First-principles data

Compound & Symmetry & Functional & Cell volume per atom [Å³/atom] & experimental value \\
\hline
AsCdIn$_{3}$Se$_{4}$ & C222$_{1}$ & r2SCAN+rVV10 & 28.4 & - \\
Al$_{2}$Te$_{4}$Zn & I$\bar{4}$2m & HSE06 & 30.9 & - \\
Cu5ZnPt2O8 & Immm & r2SCAN+U & 11.5 & - \\
PF3 & Pnma & r2SCAN+rVV10 & 16.5 & - \\
ordered NbSe$_{0.25}$S$_{0.75}$ & P$\bar{6}$m2 & PBEsol & 15.7 & - \\
AgAlBeMgTe$_{4}$ & I$\bar{4}$ & HSE06 & 29.1 & - \\
FSi & P$\bar{3}$m1 & r2SCAN+rVV10 & 18.1 & - \\
AlAuGeTe$_{4}$ & I$\bar{4}$ & HSE06+D3 & 29.4 & - \\
LuO$_{3}$Sc & R$\bar{3}$ & HSE06+D3 & 12.3 & - \\
FLi$_{2}$O$_{2}$V & P6$_{3}$/mmc & r2SCAN+U & 8.1 & - \\
Bi$_{5}$O$_{15}$V$_{3}$ & P1 & r2SCAN+U & 14.0 & - \\
Ga$_{2}$IrLi$_{4}$ & R$\bar{3}$m & r²SCAN & 14.6 & - \\
MnSe$_{2}$Zr & P$\bar{6}$m2 & revTPSS & 19.4 & - \\
CaO$_{3}$Zr & R$\bar{3}$c & r2SCAN+rVV10 & 13.1 & CaO3Zr (Pm-3m): volume = 12.99 Å³/atom (diffraction) \\
BeC$_{8}$Li$_{2}$Si$_{4}$ & Imm2 & r²SCAN & 14.9 & - \\
F$_{7}$H$_{3}$Li$_{2}$Mg$_{3}$Rb$_{2}$ & I4mm & r2SCAN+rVV10 & 11.7 & - \\